Calculated properties

rVV10 gives GeBi4Te7 in P-3m1 (remark: without LO-TO splitting) a highest zone-center phonon frequency of 138 cm⁻¹.
WC predicts that ScCu2InO4 in P-3m1 (-1% biaxial strain in the (0001) plane) has a calculated band gap of 0.73 eV.
SevenNet-l3i5 (machine-learned potential) predicts that NbZrC2 in P4/nmm has a volume of 12.3 Å³ per atom.
GGA-PBE predicts that InGa2AlO6 in Cm (at p = 9 GPa) (remark: doubtful) has a hole mass (harmonic mean over directions) of 2.323 m_e.
GGA-PBE predicts that a nanosheet of GeSe (cell parameters taken from GeS) has a mean distance to the nearest neighbour of 2.565 Å, a height between the outermost atoms of 2.554 Å and a mean distance from the Se site to its 3 nearest neighbours of 2.567 Å.
GGA-PBE predicts that Sc2InN3 in P-3m1 (at p = 1.5 GPa) has a lowest optical phonon at the zone centre (negative if imaginary) of 115.0 cm⁻¹, a mean electronic relative permittivity of 9.501, a long-wavelength refractive index (mean over directions) of 3.082 and a birefringence (extraordinary less ordinary index) of -0.052.
SevenNet-l3i5 (machine-learned potential) gives TiHfC2 in P3m1 (remark: without LO-TO splitting) a highest zone-center phonon frequency of 668 cm⁻¹.
GGA-PBEsol gives rock-salt LuBi in Fm-3m a volume of 28.8 Å³ per atom.
Experiment gives SnS1.25Se0.75 (alloy, P-3m1) an optical gap of 1.71 eV (300 K, piezoreflectance). GGA-PBEsol predicts that Sn4S5Se3 in Cm has a calculated band gap of 0.44 eV.
GGA-PBEsol predicts that Ru3IrO8 in Cmmm (remark: doubtful: it includes the strain energy of another functional's geometry) has a formation energy of -1.06 eV per atom.
PET-OMat-S (machine-learned potential) gives Ba2GaSbS6 in Fm-3m a lowest optical phonon at the zone centre (negative if imaginary) of -100.6 cm⁻¹.
GGA-PBE gives InGa3O6 in Cm (biaxial ε∥ = +2.4%, (100) plane) (remark: doubtful) a hole mass (harmonic mean over directions) of 0.605 m_e.
GGA-PBEsol gives Al3P2As in Imm2 a volume of 21.2 Å³ per atom.
DFT-LDA predicts that a nanosheet of Ga6Te3SeS2 (remark: doubtful) has an ionization potential of 5.65 eV.
GGA-PBEsol gives InAlP2 in P3m1 (biaxial ε∥ = -2%, (11-20) plane) a volume of 22.3 Å³ per atom.
PET-OMat-S (machine-learned potential) gives RhCoPtAl3 in P4mm a bulk modulus of 178 GPa.
GGA-PBEsol predicts that Cd4STe3 in Pmm2 has a bulk modulus of 45 GPa.
r²SCAN gives In2GaAlS5O in Cm (uniaxially strained by -3.6% along [010], zero transverse strain) an energy relative to the unstrained cell of 12.71 meV/atom and a uniaxial stress, positive in tension of -5.941 GPa.
DFT-LDA gives GaAlNP in P3m1 a volume of 14.6 Å³ per atom.
GGA-PBEsol gives In3Al3AsSb5 in Pmm2 (+2% biaxial strain in the (001) plane) a volume of 31.1 Å³ per atom.
GGA-PBEsol gives HfSnSi2O8 in I-4m2 a calculated smallest direct gap of 2.871 eV.
GGA-PBEsol gives Cs2PbCdCl6 in P4/mmm (biaxial ε∥ = +0.5%, (001) plane) a strain normal to the (001) plane of -0.204 %.
MACE-MPA-0 (machine-learned potential) gives GeSiO4 in Pmmm a formation energy of -2.25 eV per atom.
DFT-LDA gives In2GeSiO7 in Cm a mean electron effective mass of 0.29 electron masses.
As measured, Cd0.2Zn0.8Se (alloy, zincblende, F-43m) has a band gap of 2.37 eV (film, 300 K, spectroscopic ellipsometry). PBE+D3 predicts that CdZn4Se5 in I-4m2 (-3% biaxial strain in the (100) plane, other dimensions held) has a calculated band gap of 1.17 eV.
AM05 predicts that Sc2YAl3O9 in Cmmm has a calculated band gap of 1.61 eV.
vdW-DF-cx gives a sheet of CaI2 a calculated smallest direct gap of 4.530 eV.
r²SCAN predicts that WMoN2 in P-3m1 has a density of states within about 0.2 eV of the Fermi level of 0.429 states/eV per atom and a mean Fermi velocity of 7.479 10⁵ m/s.
SevenNet-l3i5 (machine-learned potential) gives gamma-TeO2 in P212121 (+2% biaxial strain in the (100) plane) an energy relative to the unstrained cell of 1.822 meV/atom and a mean in-plane stress, positive in tension of 0.806 GPa.
rVV10 gives a sheet of GeSb2S2Te2 (-1.6% biaxial strain in its plane) a calculated band gap of 0.80 eV.
DFT-LDA predicts that Ge3STe2 in I4/mmm has an elastic constant C44 of 27.15 GPa, a Poisson's ratio (Hill average) of 0.207, a longitudinal speed of sound in a polycrystal of 4.473 km/s, a transverse speed of sound in a polycrystal of 2.717 km/s and an elastic Debye temperature of 313.0 K.
GGA-PBEsol predicts that Ba2ZrSnO6 in Fm-3m (at p = 6 GPa) (remark: doubtful) has a hole mass (harmonic mean over directions) of 1.148 m_e.